[optPBE-vdW] tetragonal TiNbCu (space group P4/nmm): energy of formation = -0.09 eV per atom
[GGA-PBEsol] VNbCN (space group P4/nmm): lowest optical phonon at the zone centre (negative if imaginary) = 123.9 cm⁻¹
[optB88-vdW] rhombohedral Bi2Se3 (space group R-3m), +2.4% uniaxial strain along [11-20]: volume = 29.7 Å³ per atom [expt.: unstrained Bi2Se3 (R-3m): volume = 28.38 Å³/atom (diffraction)]
[DFT-LDA] orthorhombic Li₂SnS₃ (space group Imm2): volume = 21.0 Å³ per atom [expt.: Li2SnS3 (C2/c): volume = 18.06 Å³/atom (296 K, diffraction)]
[DFT-LDA] orthorhombic CsZnI₃ (space group Cmc2₁) (remark: doubtful): hole mass (harmonic mean over directions) = 1.507 m_e
[PBEsol+DMFT] tetragonal La₃FeSb (space group P4mm): largest lasting moment of a d shell in the paramagnet = 0.142 μB, largest instantaneous moment of a d shell = 1.663 μB, mass enhancement of the quasiparticles = 1.072
[LAK] tetragonal Y₂O₂Te (space group I4/mmm): volume = 19.8 Å³ per atom
[HSEsol] monoclinic SrC₂ (space group C2/m): calculated smallest direct gap = 3.891 eV
[GGA-PBEsol] V3TiC4 (space group Cmmm): resistivity at 300 K = 31.9 μΩ cm
[GGA-PBEsol] monoclinic Ti₃Co₆Ni₂Pt (space group C2/m): net moment = 0.40 μB per atom
[r2SCAN meta-GGA] half-Heusler LuPtBi: volume = 24.3 Å³ per atom
[Stillinger-Weber (force field)] rhombohedral Hg₄SSe₂Te (space group R3m) (remark: without LO-TO splitting): top optical phonon = 330 cm⁻¹
[r2SCAN meta-GGA] hexagonal Fe₃Ni₃SbAs₂ (space group P6̄2m) (remark: not the ground state; doubtful: the cell and its end members may not have kept one structure): energy of mixing from FeNiAs and FeNiSb in the P-62m structure = 6.043 meV/atom
[GGA-PBEsol] orthorhombic Mg₂CdZnSe₃S (space group Amm2): energy of formation = -0.94 eV per atom
[r2SCAN meta-GGA] orthorhombic SrCuAl₃ (space group Fmm2): density of states within about 0.4 eV of the Fermi level = 0.360 states/eV per atom, highest zone-centre vibration of the computed cell = 313.7 cm⁻¹
[r²SCAN+SOC] orthorhombic Hf₂Ta₂CN (space group Cmmm): volume = 14.7 Å³ per atom
[GGA-PBEsol] tetragonal Pd₂Si (space group P4/nmm): density of states within about 0.2 eV of the Fermi level = 0.136 states/eV per atom, shear modulus (Hill average) = 59.56 GPa, Young's modulus (Hill average) = 161.8 GPa, elastic constant C11 = 229.5 GPa, elastic constant C12 = 173.8 GPa, elastic constant C13 = 140.3 GPa
[r²SCAN+D3(BJ)] rhombohedral Ta₂AlC (space group R3̄m): density of states within about 0.2 eV of the Fermi level = 0.649 states/eV per atom, mean Fermi velocity = 4.241 10⁵ m/s
[HSE06 hybrid DFT] trigonal IrPt₂Al₂ (space group P3̄m1), under 20 GPa: volume = 13.8 Å³ per atom
[LAK] SrZn3Si (space group I4mm) (remark: doubtful): density of states within about 0.2 eV of the Fermi level = 0.280 states/eV per atom
[r²SCAN+rVV10] rhombohedral MgCd₄Te₅ (space group R3m): volume = 34.4 Å³ per atom
[GGA-PBEsol] rhombohedral Sc₂AsPO₆ (space group R3m): transverse speed of sound in a polycrystal = 2.859 km/s, elastic Debye temperature = 395.8 K
[HSE06 hybrid DFT] tetragonal LaPdMnGe₂ (space group I4̄m2), +2% (110) biaxial strain: volume = 20.3 Å³ per atom
[PET-OMAD-S (machine-learned potential)] tetragonal SrMo₂Si₂C (space group P4/mmm), +1.2% shear, axes [100] and [001]: lowest optical phonon at the zone centre (negative if imaginary) = 143.9 cm⁻¹